DFT results

Calculations on scheelite-type ScVO4 (#88) (-0.75% biaxial strain in the (001) plane) with SG4 yield a calculated band gap of 2.38 eV. When unstrained ScVO4 (I41/amd) is measured, the optical gap is 3.49 eV (77 K, lowest band of the luminescence excitation spectrum).

Calculations on Cd2RuZn3 (#166) with DFT-r2SCAN yield a length of lattice vector a of 5.104 Å, a c of 12.82 Å, a mass per unit volume of 8.993 g cm⁻³, a mean NN distance of 2.692 Å and an average distance from Cd to its 16 nearest neighbors of 3.054 Å.

With HLE17, we obtain for Ca2HfSnO6 (#12) an electron band mass of 0.56 m_e.

With vdW-DF2, we obtain for AgSnSb (#216) (+0.75% uniaxial strain along [001]) a lowest zone-centre optic mode frequency (negative when imaginary) of -27.79 1/cm.

Calculations on CaGeSe2 (#166) with AFQMC yield a cohesive energy (E_coh) of 3.914 eV atom⁻¹.

With EV93, we obtain for BaP3 (#12) a calculated minimum direct band gap of 1.070 eV.

With DFT-r2SCAN, we obtain for CoPtCu10 (#12) (at 6 GPa) a longest Pt–neighbour distance in the first coordination sphere of 2.566 Å and a volumetric strain of -3.194 %.

With B1WC, we obtain for Rb2I2BrCl (Cm) (+1.12% shear strain between [001] and [010]) a calculated band gap of 3.00 eV.